Pb3Cd3Se2STe3 [Cm] by SevenNet-0 (machine-learned potential) => shear modulus (Hill average) 14.77 GPa, Young's modulus (Hill average) 39.97 GPa, highest zone-centre vibration of the computed cell 159.2 cm⁻¹, energy of mixing from PbCdSeTe and PbCdSTe in the R3m structure 0.487 meV/atom, Poisson's ratio (Hill average) 0.353, longitudinal speed of sound in a polycrystal 2.960 km/s
Mg4AsBr3Cl2 [P-62m] by PET-OMAD-S+D3(BJ) (machine-learned potential) => shear modulus (Hill average) 9.99 GPa, Young's modulus (Hill average) 27.40 GPa, elastic constant C11 47.44 GPa, elastic constant C12 43.06 GPa, elastic constant C13 11.95 GPa, elastic constant C33 90.95 GPa
SnGe2S3Se3 [P31m] by PET-MAD-S 1.6+D3(BJ) (machine-learned potential) => shear modulus (Hill average) 19.43 GPa, Young's modulus (Hill average) 50.50 GPa, highest zone-centre vibration of the computed cell 352.6 cm⁻¹, energy of mixing from GeSSe and SnSSe in the P3m1 structure 18.79 meV/atom, Poisson's ratio (Hill average) 0.299
Ga3AsP2O12 [C2] by SevenNet-0+D3(BJ) (machine-learned potential) => shear modulus (Hill average) 25.17 GPa, Young's modulus (Hill average) 61.73 GPa, highest zone-centre vibration of the computed cell 1120 cm⁻¹, energy of mixing from GaPO4 and GaAsO4 in the P3121 structure 1.690 meV/atom, Poisson's ratio (Hill average) 0.226, longitudinal speed of sound in a polycrystal 4.361 km/s
Al2ScGaO6 [Cm] by SevenNet-l3i5 (machine-learned potential) => shear modulus (Hill average) 42.60 GPa, Young's modulus (Hill average) 116.7 GPa, highest zone-centre vibration of the computed cell 775.1 cm⁻¹, Poisson's ratio (Hill average) 0.369, longitudinal speed of sound in a polycrystal 6.934 km/s, transverse speed of sound in a polycrystal 3.157 km/s
NiRu3 [Pm-3m] by PET-OMat-S (machine-learned potential) => shear modulus (Hill average) 141.7 GPa, Young's modulus (Hill average) 361.5 GPa, highest zone-centre vibration of the computed cell 198.1 cm⁻¹, energy of mixing from Ni and Ru in the Fm-3m structure 102.6 meV/atom, Poisson's ratio (Hill average) 0.276, longitudinal speed of sound in a polycrystal 6.323 km/s
Mg4SnGeSi2N8 [P1] by PET-OMAD-S (machine-learned potential) => shear modulus (Hill average) 83.88 GPa, Young's modulus (Hill average) 212.7 GPa, highest zone-centre vibration of the computed cell 836.9 cm⁻¹, energy of mixing from Mg2GeSiN4 and Mg2SnSiN4 in the Pc structure 8.008 meV/atom, Poisson's ratio (Hill average) 0.268, longitudinal speed of sound in a polycrystal 8.087 km/s
zinc-blende InP by GFN1-xTB (tight binding) => shear modulus (Hill average) 25.26 GPa, Young's modulus (Hill average) 67.42 GPa, elastic constant C11 90.63 GPa, elastic constant C12 56.69 GPa, elastic constant C44 32.98 GPa, Poisson's ratio (Hill average) 0.335; vs measured: shear modulus 34 GPa, Young's modulus 86 GPa, C11 102.2 GPa (single crystal, 298 K), C12 57.6 GPa (single crystal, 298 K), C44 46 GPa, Poisson's ratio 0.36
MoW2O9 [Cmmm] by SevenNet-l3i5 (machine-learned potential) => shear modulus (Hill average) 98.03 GPa, Young's modulus (Hill average) 243.4 GPa, highest zone-centre vibration of the computed cell 974.9 cm⁻¹
CdHgSSe [P3m1] by PBE (remark: doubtful) => shear modulus (Hill average) 14.24 GPa, Young's modulus (Hill average) 38.79 GPa, elastic constant C11 66.81 GPa, elastic constant C12 41.07 GPa, elastic constant C13 32.48 GPa, elastic constant C33 77.82 GPa
TiVGeSi3 [C2] by PET-OMAD-S (machine-learned potential) => shear modulus (Hill average) 110.7 GPa, Young's modulus (Hill average) 265.8 GPa
Ga5Sb3PAs [P1] by PET-OMat-S+D3(BJ) (machine-learned potential) => shear modulus (Hill average) 34.75 GPa, Young's modulus (Hill average) 86.94 GPa, highest zone-centre vibration of the computed cell 338.8 cm⁻¹, energy of mixing from Ga5P4As and Ga5Sb4As in the I-4 structure 15.27 meV/atom, Poisson's ratio (Hill average) 0.251, Vickers hardness (empirical estimate) 5.247 GPa
SrLiAl [P63/mmc] by SevenNet-l3i5 (machine-learned potential) => shear modulus (Hill average) 12.69 GPa, Young's modulus (Hill average) 32.05 GPa, elastic constant C11 48.79 GPa, elastic constant C12 20.00 GPa, elastic constant C13 11.91 GPa, elastic constant C33 28.21 GPa
In3Ga2As3Sb2 [R3m] by PBEsol => shear modulus (Hill average) 25.64 GPa, Young's modulus (Hill average) 66.18 GPa, elastic constant C11 89.81 GPa, elastic constant C12 36.32 GPa, elastic constant C13 29.85 GPa, elastic constant C33 102.5 GPa
ordered Ge0.375Si0.625 [Pm] by GFN1-xTB (tight binding) => shear modulus (Hill average) 41.16 GPa, Young's modulus (Hill average) 105.2 GPa
TiWAgCu2 [I4mm] by PET-OMat-S (machine-learned potential) => shear modulus (Hill average) 45.88 GPa, Young's modulus (Hill average) 124.4 GPa, elastic constant C11 214.6 GPa, elastic constant C12 104.1 GPa, elastic constant C13 122.7 GPa, elastic constant C33 168.4 GPa